DFT results

crystal, space group, system, method, volume [Å³ per atom], experiment
Sn4Ge3Si3, R3m, -, DFT-PBE, 27.8, -
Ga2TeSe, P3m1, -, PBE+D3(BJ), 27.3, -
rutile-type ruthenium(IV) oxide, -, +1.2% (001) biaxial strain, GFN1-xTB (tight binding), 10.7, unstrained RuO2 (P42/mnm): volume 10.45 Å³/atom (diffraction)
TaNbW2S4Se4, "P-6m2, hexagonal", -, PBE+D3(BJ), 19.3, -
ordered Sc0.5Al0.5N, "P4/mmm, tetragonal", -, PET-OMAD-S (machine-learned potential), 9.9, -
InGaSe2, P4/mmm, -, DFT-PBEsol, 22.5, -
B2NP, P-6m2, -, PBE+D3(BJ), 13.1, -
Sc2Y, R-3m, -, DFT-PBEsol, 25.8, -
Sn3Si4C5Ge2, Cm, -, DFT-r2SCAN, 15.2, -
Mn2CoPdNi4 intermetallic, "Pmmm, orthorhombic", -, MACE-MPA-0 (machine-learned potential), 12.1, -
cubic barium stannate, "Pm-3m, cubic", -, rigid-ion Morse (force field), 14.0, volume 13.87 Å³/atom (diffraction)
WZ aluminum arsenide, -, -, CHGNet 0.3.0 (machine-learned potential), 23.6, AlAs (F-43m): volume 22.67 Å³/atom (diffraction)
SrBaTi2O6, P4/mmm, -1% biaxial strain in the (001) plane, PET-OMat-S (machine-learned potential), 12.5, -
body-centered tetragonal indium, -, at 8 GPa, PET-OMat-S (machine-learned potential), 23.5, In (I4/mmm) at ambient pressure: volume 25.49 Å³/atom (diffraction)
sodium ferrite, "C2/m, monoclinic", -1.5% (001) biaxial strain, DFT-PBE, 10.6, unstrained NaFeO2 (Pna21): volume 13.60 Å³/atom (diffraction)
hafnium chromium oxide HfCrO2, "P321, trigonal", -, DFT-PBEsol, 11.0, -